Calculated properties

* Al₁₂Mo₂NbTa (Pmmm): r2SCAN electronic density of states near the Fermi level (within about 0.4 eV) 0.373 states/eV per atom
* FeB-type TiSi (001) surface (Pnma), 9.9 Å thick film: PW91 (remark: doubtful: it includes the strain energy of another functional's geometry) γ_surf 2.39 J/m²
* Al₂Ga₃As₃Sb₂ (112̄0) surface (R3m), 4.1 Å thick film: PBEsol γ_surf 0.51 J/m²
* ordered Sc₀.₈In₀.₂N (100) surface (C2/m), 18.4 Å thick film: r2SCAN γ_surf 3.44 J/m²
* fcc Ir (Fm3̄m): LAK volume 14.6 Å³/atom; vs experiment: volume = 14.15 Å³/atom (diffraction)
* B20 MnSi (P213): PW91 electronic density of states near the Fermi level (within about 0.2 eV) 0.672 states/eV per atom, DOS spin polarization near EF -35.01 %, largest local magnetic moment (spin contribution) 0.913 μ_B; vs experiment: ordered moment = 0.4 μB (cubic B20, for Mn, helimagnetic ordered state)
* WSiC₂ (R3m), P atom occupying a C lattice site (P_C) (3-fold site), dopant: P, 25%: PBE electronic density of states near the Fermi level (within about 0.4 eV) 0.496 states/eV per atom
* TiSSe (P6₃mc), 2D sheet, thickness of 3 layers: PBE+D3(BJ) average distance from each atom to its closest neighbor 2.452 Å, z_max − z_min of the atomic positions 14.76 Å, average spacing between adjacent layers 5.880 Å